Task: estimate the HSE06@PBE result for In substituting for Ga (site 2 of 2) in Ga3AlP4 (Pmm2) (1 in 12).
Answer: theoretical largest spacing between adjacent energy levels near the Fermi level 2.259 eV and theoretical occupied-unoccupied gap 2.259 eV

Task: estimate the PBE+D3 result for a freestanding sheet of monoclinic germanium monophosphide (C2/m) (2 layers thick).
Answer: E_vac − E_CBM 4.4 eV

Task: estimate the PBE result for orthorhombic PdNiGe2(100) surface (Pmn21) (7.1 Å slab).
Answer: near-Fermi-level density of states (DOS, window half-width ≈ 0.2 eV) 0.479 states/eV per atom

Task: estimate the PBE result for η-AuSn4(110) surface (Ccce) (5.8 Å slab).
Answer: average nearest-neighbour interatomic distance 2.816 Å, film thickness measured between the outermost atomic centers 4.733 Å and shortest interatomic distance d_min 2.793 Å

Task: estimate the MEAM (force field) result for PtCu6 (C2/m).
Answer: G_VRH 47.77 GPa, Young's modulus (Voigt–Reuss–Hill average) 129.8 GPa, Poisson's ratio (Voigt–Reuss–Hill average) 0.359, v_L (polycrystal) 4.431 km/s, polycrystalline shear wave velocity 2.078 km/s and Debye temperature from elastic wave velocities 301.2 K

Task: estimate the LDA result for NaCl-type magnesium selenide(001) surface (10.9 Å slab).
Answer: valence band maximum below the vacuum level 5.5 eV

Q: What does PBE0 give for a neutral vacancy on the Se sublattice (V_{Se}) in rock-salt lead monoselenide (cell size N_atoms = 32) (remark: doubtful)?
A: The total magnetization of the cell is 0.000 μ_B.

Task: estimate the HSE06@PBE result for CuPt-ordered In0.5Al0.5P(11-20) surface (6.1 Å slab).
Answer: theoretical direct band gap 1.312 eV
When In0.5Al0.5P (zincblende random alloy, F-43m) is measured, the smallest direct gap is 2.6 eV (film, low-temperature optical absorption).

Task: estimate the WC result for a slab cut parallel to the (001) plane of lithium nitride hydride (thickness t ≈ 10 Å).
Answer: E_vac − E_CBM 1.4 eV

Q: What does Stillinger-Weber (force field) give for a freestanding sheet of W3SeS5 (remark: doubtful: the cell and its end members may not have kept one structure)?
A: The ΔE_mix vs. isostructural 2D WSe2 and 2D WS2 is 4.853 meV/atom.

Q: What does PBEsol give for a neutral vacancy on the N sublattice (V_{N}) in hexagonal NbMoN2 (P-6m2) (48-atom cell, μ_i = μ_i(pure element))?
A: The defect formation enthalpy ΔH_f is 0.7 eV.

Q: What does PBE give for monoclinic ordered In0.2Al0.8P (Cm)?
A: The V/N is 22 A^3/atom.

Task: estimate the PBE result for monoclinic ordered Ga0.75Al0.25N(010) surface (Cm) (4.7 Å slab).
Answer: E_vac − E_CBM 3.9 eV

Task: estimate the HSE06@PBE result for a neutral In-on-Ga antisite (site 1 of 2) in In2GaAlN4 (Cm) (32-atom cell).
Answer: theoretical largest spacing between adjacent energy levels near the Fermi level 1.564 eV and theoretical occupied-unoccupied gap 1.564 eV

Task: estimate the PBE result for the (11-20) surface of InAlCO (P3m1) (3.4 Å film) (remark: doubtful: it includes the strain energy of another functional's geometry).
Answer: surface formation energy 1.0 J/m2

Task: estimate the PBE result for rhombohedral GaTaC2(11-20) surface (R3m) (5.2 Å slab).
Answer: valence band maximum below the vacuum level 3.9 eV

Q: What does PBE0@PBE give for theta-aluminum(III) oxide(110) surface (5.7 Å slab)?
A: The valence band maximum below the vacuum level is 8.9 eV.

Q: What does PBE give for tetragonal ordered K0.5Na1.5Te (P-4m2)?
A: The electron band mass is 0.24 m_e.

Task: estimate the LDA result for HfTiS2Se2 (Pm) (remark: doubtful: it includes the strain energy of another functional's geometry).
Answer: E_form -1.5 eV atom⁻¹

Task: estimate the PBE result for orthorhombic TaWO4(010) surface (Cmmm) (10.6 Å slab).
Answer: E_vac − E_F 4.6 eV

Q: What does HSE06@PBE give for SiGe (R-3m)?
A: The theoretical largest spacing between adjacent energy levels near the Fermi level is 0.964 eV and the theoretical occupied-unoccupied gap is 0.964 eV.
Experimentally, Si0.5Ge0.5 (alloy, amorphous) has an optical gap of 1.43 eV (film, hydrogenated a-Si,Ge:H, about 50 at.% Ge, magnetron sputtered, Tauc plot).

Task: estimate the PBE+D3(BJ) result for trigonal magnesium aluminium hydride (P-3m1).
Answer: V/N 12 A^3/atom

Q: What does PBEsol give for hexagonal ordered Hf0.25Zr0.75 (P63/mmc)?
A: The a-axis lattice constant is 6.355 Å and the lattice constant c is 5.090 Å.

Q: What does r²SCAN give for the (100) surface of HfSnO4 (Cmmm) (13.6 Å film)?
A: The E_vac − E_CBM is 5.7 eV.